Calculated properties

With r²SCAN, we obtain for PtAg3 (Pm-3m) (+2% biaxial strain in the (111) plane, other dimensions held) (remark: without LO-TO splitting) a highest-frequency Γ mode without LO–TO splitting of 160 cm-1.

With HSE06, we obtain for monoclinic lutetium aluminum niobium oxide (LuAlNb2O8) (Cm) (remark: doubtful: it includes the strain energy of another functional's geometry) an AlNbO4–LuNbO4 mixing energy (C2/m endmembers as reference) of 73.69 meV atom⁻¹.

With HSE06, we obtain for cubic strontium yttrium oxide (SrY2O4) (Fd-3m) (lattice parameters set to SrIn2O4 values) a calculated min. direct gap of 5.986 eV. Measurements on unstrained SrY2O4 (Pnma) find a band gap of 6.1 eV (vacuum-ultraviolet reflectance).

With PET-OMat-S (machine-learned potential), we obtain for cubic cobalt palladium arsenide (CoPdAs) (F-43m) a Hill-averaged shear modulus G_H of 26.47 GPa, a Hill Young's modulus E_H of 74.58 GPa, a C11 of 163.3 GPa, a C12 of 122.8 GPa, a C44 of 31.63 GPa and a Poisson's ratio ν_H in the Hill approximation of 0.409.

Calculations on cubic Pd2Al3Sn intermetallic (Pn-3m) with PBEsol yield an electronic DOS in a window of about ±0.4 eV centered on the Fermi energy of 0.350 states/eV per atom, a Hill-averaged shear modulus G_H of 40.28 GPa, a Hill Young's modulus E_H of 108.4 GPa, a highest Γ-point phonon frequency of the simulation cell of 273.0 cm-1, a Poisson's ratio ν_H in the Hill approximation of 0.345 and a longitudinal sound speed in the polycrystalline material of 5.215 km s⁻¹.

With PBEsol, we obtain for tetragonal cobalt aluminum carbide (Co8Al3C) (P422) (lattice parameters set to W8Al3C values) (remark: without LO-TO splitting) a highest-frequency Γ mode without LO–TO splitting of 544 cm-1.

With r²SCAN, we obtain for cubic YGa3 intermetallic (Pm-3m) a theoretical density of 6.472 g cm⁻³, a mean NN distance of 3.001 angstrom, a lattice parameter a of 4.245 angstrom and a ⟨d_NN⟩ (Ga site, 12-fold coordination) of 3.001 angstrom.

Calculations on monoclinic AlBP2 (Cm) with r²SCAN yield a theoretical density of 2.616 g cm⁻³, a mean NN distance of 2.094 angstrom, a lattice parameter a of 12.96 angstrom, a b-axis lattice constant of 3.488 angstrom, a lattice constant c of 6.239 angstrom and a conventional unit cell angle β of 116.2 deg.

With HSE06, we obtain for hexagonal Nb2BAs (P63/mmc) a bulk modulus of 210 GPa.

With HSE06, we obtain for K2ThCu2S4 (C2/m) (at 6 GPa) (remark: without LO-TO splitting) a highest-frequency Γ mode without LO–TO splitting of 337 cm-1.

With vdW-DF-cx, we obtain for B3 BeTe a cell volume per atom of 22.5 A^3/atom.

Calculations on tetragonal MgAuCu2 intermetallic (I4/mmm) with LDA yield an electronic DOS in a window of about ±0.2 eV centered on the Fermi energy of 0.289 states/eV per atom and a mean Fermi speed of 11.00 10⁵ m/s.

Calculations on monoclinic aluminum sulfide (Al2S3) (Cc) with PET-OMAD-S+D3(BJ) (machine-learned potential) yield a formation energy per atom of -1.13 eV per atom. In experiments on Al2S3 (P61), the formation enthalpy is -172.9 kcal/mol (298 K, combustion microbomb calorimetry).

Calculations on tetragonal HgTl2SiSe4 (I-42m) with HSE06 yield a calculated energy band gap of 1.45 eV.

Calculations on cubic MgSiF6 (Fm-3m) with PBEsol yield a formation energy per atom of -3.37 eV per atom.

With HSE06, we obtain for hexagonal GaInO3 a calculated energy band gap of 3.24 eV. Experiment gives GaInO3 (β-Ga2O3 type, C2/m) a band gap of 3.3 eV (approximate).

Calculations on stannite-type InMn2CuSe4 with B3LYP (remark: without LO-TO splitting) yield a highest-frequency Γ mode without LO–TO splitting of 207 cm-1.

Calculations on orthorhombic WRuCu2 intermetallic (Amm2) with r2SCAN+SOC yield a formation energy per atom of 0.24 eV per atom.

Calculations on cubic MgIrAgAl intermetallic (F-43m) (lattice parameters set to MgIrRhAl values) with WC yield an electronic DOS in a window of about ±0.2 eV centered on the Fermi energy of 0.324 states/eV per atom and a mean Fermi speed of 8.938 10⁵ m/s.

Calculations on orthorhombic BaCaZnAg intermetallic (Amm2) with r²SCAN yield a calculated energy band gap of 0.00 eV.

With PBEsol+DMFT, we obtain for monoclinic cesium vanadium sulfide (CsVS2) (C2/c) a maximum long-time d-shell magnetic moment in the paramagnetic phase of 1.153 μB, a max. instantaneous d moment of 2.047 μB and a quasiparticle mass renormalisation of 2.689.

With PBEsol, we obtain for triclinic Hg2SiSe2S2 (P1) a Hill-averaged shear modulus G_H of 18.96 GPa, a Hill Young's modulus E_H of 48.31 GPa, a highest Γ-point phonon frequency of the simulation cell of 493.0 cm-1, a Hg2SiS4–Hg2SiSe4 mixing energy (I-4 endmembers as reference) of 1.245 meV atom⁻¹, a Poisson's ratio ν_H in the Hill approximation of 0.274 and a longitudinal sound speed in the polycrystalline material of 3.077 km s⁻¹.

With PBEsol, we obtain for BaTiP2 (R-3m) a bulk modulus of 76 GPa.

With SOGGA, we obtain for orthorhombic La2ZnSn intermetallic (Pmm2) (remark: doubtful: it relaxed to a cell whose proportions differ from the given one's by over 8%) an electronic DOS in a window of about ±0.2 eV centered on the Fermi energy of 0.438 states/eV per atom and a mean Fermi speed of 3.041 10⁵ m/s.

With PBEsol, we obtain for L11 CuPt a formation energy per atom of -0.15 eV per atom.

With r²SCAN, we obtain for tetragonal HfZr3Zn2 intermetallic (P4mm) (remark: without LO-TO splitting) a highest-frequency Γ mode without LO–TO splitting of 198 cm-1.

With WC, we obtain for Ti2CN (Pnnm) (on the lattice of Zr2CN) an electronic DOS in a window of about ±0.2 eV centered on the Fermi energy of 0.434 states/eV per atom.

With r²SCAN, we obtain for orthorhombic ZnPt2In intermetallic (Pmm2) (+1% biaxial strain parallel to (010)) a lattice parameter a of 2.931 angstrom, a b-axis lattice constant of 4.579 angstrom, a lattice constant c of 4.828 angstrom, a theoretical density of 14.62 g cm⁻³, a mean NN distance of 2.734 angstrom and a shortest In–neighbor distance in the first coordination shell of 2.765 angstrom.

Calculations on orthorhombic LaYCu2Al6 intermetallic (Amm2) (lattice parameters set to LaYCu2In6 values) with mBEEF yield a calculated energy band gap of 0.00 eV.

With MGGAC, we obtain for Hg5SeTe4 (I-4m2) a calculated min. direct gap of 0.344 eV.

Calculations on tetragonal AuPd2In intermetallic (P4/mmm) with OFR2 yield a cell volume per atom of 16.3 A^3/atom.

Calculations on tetragonal Pd7Tl intermetallic (I4/mmm) with r2SCAN+SOC yield a formation energy per atom of -0.12 eV per atom.